| Crystal | Space group | System | experimental value | Method | Remark | Result |
|---|---|---|---|---|---|---|
| tetragonal O2 Sn1 | P4₂/mnm, no. 136 | on the lattice of RuO2 | unstrained O2 Sn1 (P42/mnm): band gap = 3.5 eV (approximate) | LDA | - | calculated E_g (direct) 2.905 eV |
| rhombohedral F4 Li1 Tl1 | R3̄m, no. 166 | - | - | r2SCAN | doubtful: it includes the strain energy of another functional's geometry | ΔH_f -2.33 eV per atom |
| rhombohedral Mo1 O6 V3 | R3, no. 146 | +2.4% uniaxial strain along [0001] | - | PET-OMat-S (machine-learned potential) | doubtful: it relaxed to a cell whose proportions differ from the given one's by over 8% | volume per atom 11.3 Å³ per atom |
| rhombohedral Li1 Pr1 Tl2 | R3̄m, no. 166 | - | - | PBE | doubtful | density of electronic states g(E) within roughly 0.4 eV on either side of the Fermi level 1.337 states/eV per atom |
| Se2 W1 | - | 2D sheet, -0.5% biaxial strain in its plane | - | GFN1-xTB (tight binding) | - | directionally averaged hole effective mass (harmonic mean) 0.818 m_e; strain energy E_s 0.609 meV per atom; avg. in-plane σ_2D (tension > 0) -0.632 N/m |
| BaSrHf2O6 | Pmm2 | - | - | PBE+rVV10L | - | electron band mass 0.48 m_e |
| tetragonal ordered KTa₀.₅Nb₀.₅O₃ | P4mm, no. 99 | +1% biaxial strain in the (001) plane | - | r2SCAN | - | volume per atom 13.0 Å³ per atom |
| tetragonal ordered HgSe₀.₅Te₀.₅ | P4̄m2, no. 115 | - | - | Stillinger-Weber (force field) | - | elastic stiffness c44 19.79 GPa; Poisson's ratio (Voigt–Reuss–Hill average) 0.345; polycrystalline P-wave velocity 2.881 km s⁻¹; polycrystalline transverse sound velocity 1.403 km s⁻¹; Debye temperature from elastic wave velocities 149.6 K |
| monoclinic Bi3 Ga2 In2 Sb1 | Pm, no. 6 | - | - | optB88-vdW | doubtful | density of electronic states g(E) within roughly 0.2 eV on either side of the Fermi level 0.283 states/eV per atom |
| YBiAl2O6 | I-42m | - | - | r2SCAN | - | ΔH_f -2.91 eV per atom |
| NiAs-type TiAs | - | +1.6% biaxial strain in the (0001) plane, other dimensions held | - | PET-MAD-S 1.6 (machine-learned potential) | without LO-TO splitting | maximum zone-center phonon frequency (no LO-TO splitting) 247 1/cm |
| hexagonal Mo1 S1 Se1 | P6̄m2, no. 187 | - | - | GFN1-xTB (tight binding) | doubtful: it relaxed to a cell whose proportions differ from the given one's by over 8% | softest optical mode frequency at q = 0 (negative if unstable) 19.44 1/cm |
| orthorhombic Bi1 O6 Pb2 Ta1 | Pmm2, no. 25 | - | - | PBE | - | electron band mass 0.55 m_e |
| tetragonal Ca2 Cl2 Cu1 O2 | I4/mmm, no. 139 | - | - | PBEsol | - | ΔH_f -2.11 eV per atom |
| orthorhombic ordered Sn₂.₂₅Si₀.₇₅O₄ | C222, no. 21 | -3% biaxial strain in the (001) plane | - | r2SCAN | - | volume per atom 13.7 Å³ per atom |
| monoclinic Hf1 Si4 W1 Zr2 | Pm, no. 6 | - | - | PBEsol | - | density of electronic states g(E) within roughly 0.2 eV on either side of the Fermi level 0.501 states/eV per atom |
| triclinic Ca2 F18 Mn7 | P1̄, no. 2 | - | - | r2SCAN | - | calculated band gap on the k-point mesh, which may exceed the true gap (0 if below 0.1 eV) 3.14 eV |
| InGaP2 | P3m1 | - | InGaP2 (alloy, F-43m): highest zone-centre phonon = 372 cm⁻¹ (infrared transmission) | PET-MAD-S 1.6 (machine-learned potential) | without LO-TO splitting | maximum zone-center phonon frequency (no LO-TO splitting) 353 1/cm |
| Cd1 Cl4 Mn1 | - | 2D sheet, +2% uniaxial strain in its plane, at right angles to a shortest lattice vector | - | r2SCAN | - | electron band mass 0.79 m_e |
| orthorhombic ordered Hf₀.₅Ti₀.₅VO₄ | Cmm2, no. 35 | - | - | PBEsol | - | ΔH_f -2.88 eV per atom |
| In5GaP6 | P3m1 | -0.75% uniaxial strain along [0001] | - | HSE06@PBE | - | calculated E_g (direct) 1.218 eV |
| orthorhombic Al2 Pb1 S4 | Cccm, no. 66 | - | - | r2SCAN | - | electron band mass 0.57 m_e |
| LiZnB2 | P-6m2 | at 2 GPa | - | PBE | - | volume per atom 10.2 Å³ per atom |
| orthorhombic ordered In₀.₅Al₀.₅P₀.₅Sb₀.₅ | Pmm2, no. 25 | +4.5% shear strain between [010] and [100] | - | MACE-MPA-0 (machine-learned potential) | without LO-TO splitting | maximum zone-center phonon frequency (no LO-TO splitting) 359 1/cm |
| BaSrTi2O6 | Imm2 | +3.6% biaxial strain in the (010) plane | Ba0.5Sr0.5TiO3 (alloy, Pm-3m): optical gap = 3.96 eV (film) | PBEsol | - | calculated band gap 2.52 eV |
| monoclinic O4 Se1 Te1 Y4 | C2/m, no. 12 | - | - | optB88-vdW | - | calculated E_g (direct) 1.708 eV |
| tetragonal ordered CdS₀.₅Se₀.₅ | P4/mmm, no. 123 | - | - | WC | doubtful | density of electronic states g(E) within roughly 0.2 eV on either side of the Fermi level 0.115 states/eV per atom |
| monoclinic ordered Sn₂Si₀.₅Ge₀.₅P₄ | Pm, no. 6 | - | - | r2SCAN | - | average distance from the P site to the atoms in its nearest-neighbour shell 2.438 angstrom |
| TaVSe5 | I4mm | - | - | PET-MAD-S 1.6 (machine-learned potential) | - | volume per atom 37.0 Å³ per atom |
| pyrite PtP₂ | - | - | volume = 15.40 Å³/atom (diffraction) | PBE | - | volume per atom 15.8 Å³ per atom |
| tetragonal Nb1 P1 | I4₁md, no. 109 | -1.5% uniaxial strain along [001] | - | optB88-vdW | - | strain energy E_s 2.272 meV per atom; uniaxial stress (tension positive) -2.622 GPa |
| SiO2 | Ima2 | - | - | PBE | - | d_max from Si to its first coordination shell 1.640 angstrom |